Computed values

* RbGdSeS [P2/m]: PBEsol+SOC maximum local spin moment 6.734 μB, highest atom-resolved orbital moment m_L in absolute value 0.035 μB
* K2RuI6 [No. 225]: WC maximum local spin moment 1.112 μB
* AuMnS2 [P2/c]: HSE06 maximum local spin moment 2.136 μB
* EuLiTeH [No. 129]: mBEEF maximum local spin moment 6.742 μB
* MnPtSe2S2 [P21/m], 2 + 2 superlattice: r2SCAN+rVV10 maximum local spin moment 3.328 μB
* Mn2CoAl [F-43m]: HSE06 maximum local spin moment 3.790 μB
* NdCo2Cd [No. 51]: PBEsol maximum local spin moment 2.963 μB
* MnCdSe2 [P-3m1], 1 + 1 superlattice: LDA maximum local spin moment 4.107 μB
* MgMnSe2 [No. 129], 4/4 SL: MVS (remark: not the ground state) maximum local spin moment 4.516 μB
* B19 TiAu: LDA (remark: doubtful: the result may owe much to the strain of another method's geometry) maximum local spin moment 0.467 μB [experiment: ordered moment 0.15 μB (orthorhombic Pmma, for Ti, neutron diffraction)]
* VMoSe2Te2 [No. 156]: HSE06 maximum local spin moment 1.366 μB
* Gd2VAsO8 [No. 119], 1/1 SL: optB88-vdW+U+SOC maximum local spin moment 6.795 μB, highest atom-resolved orbital moment m_L in absolute value 0.008 μB
* Cs2MnCdBr6 [P-3m1], 1 + 1 superlattice: PBEsol maximum local spin moment 4.377 μB, Voigt–Reuss–Hill shear modulus 4.33 GPa, E_VRH 11.78 GPa, highest phonon frequency at q = 0 for the cell used in the calculation 196.1 cm⁻¹, ν_H 0.361
* ordered Hf0.5Ti0.5I2.5Br0.5 [No. 38], 2/2 SL: HSE06+D3(BJ) (remark: doubtful) maximum local spin moment 1.082 μB
* Ni6CuAu [No. 13], 2/2 SL: r2SCAN (remark: doubtful: differences from other cells or methods may come from unequal k-meshes, smearings or other settings) maximum local spin moment 0.708 μB
* SrFeO2 [Cmcm]: HISS maximum local spin moment 3.528 μB [experiment: SrFeO2 (P4/mmm): ordered moment 3.6 μB (for Fe, at 10 K, by neutron diffraction, on a powder)]
* AgFeCl3I [No. 1]: mTASK maximum local spin moment 4.050 μB
* Mn2Ga2Se5, isolated sheet, bilayer, 0° twist, Se over deeper-lying Se: HSE06 maximum local spin moment 4.596 μB
* CaMnO2 [No. 59], 2/2 SL: HSE06 maximum local spin moment 4.570 μB
* MnPtSe4 [No. 12]: PBEsol+SOC maximum local spin moment 3.070 μB, highest atom-resolved orbital moment m_L in absolute value 0.024 μB
* TiVMo2Se4Te4 [P3m1], 2 + 2 superlattice: HSE06 maximum local spin moment 1.388 μB
* NpO2F2, isolated sheet, bilayer, 0° twist, O atop O: BEEF-vdW maximum local spin moment 1.108 μB, bilayer binding energy 0.061 J m⁻²
* AmOCl [P4/nmm]: HSE06 maximum local spin moment 5.971 μB
* Cu2AlFeS4 [I-4]: N12-SX maximum local spin moment 3.625 μB
* Rb2MnCl4 [I4/mmm]: PBEsol (remark: not the ground state) maximum local spin moment 4.424 μB, MCA energy (positive for easy-axis anisotropy) -0.004 meV per atom, K_MCA (> 0 for an easy axis) -0.024 MJ/m³, orbital magnetic moment μ_L of the most magnetic species 0.002 μB [experiment: ordered moment 4.4 μB (tetragonal, for Mn, 4.2 K)]
* CrSCl, sheet, two layers, turned 180°, Cl over Cr: HSE06 maximum local spin moment 2.993 μB
* Y2MoO2 [No. 139]: rMS-RPBEl maximum local spin moment 3.018 μB
* hexagonal Gd2O3 [No. 164]: r2SCAN maximum local spin moment 6.752 μB
* TiMoCN [No. 164]: HSE06 maximum local spin moment 0.596 μB
* Ag2AlFeCl6I2 [No. 1], 1/1 SL: DD-RSH-CAM maximum local spin moment 4.282 μB
* MgIr2CoC [No. 123]: PBEsol (remark: doubtful) maximum local spin moment 0.279 μB
* Co2Ni2SnSi [Pmc21], 1 + 1 superlattice: PBEsol maximum local spin moment 0.092 μB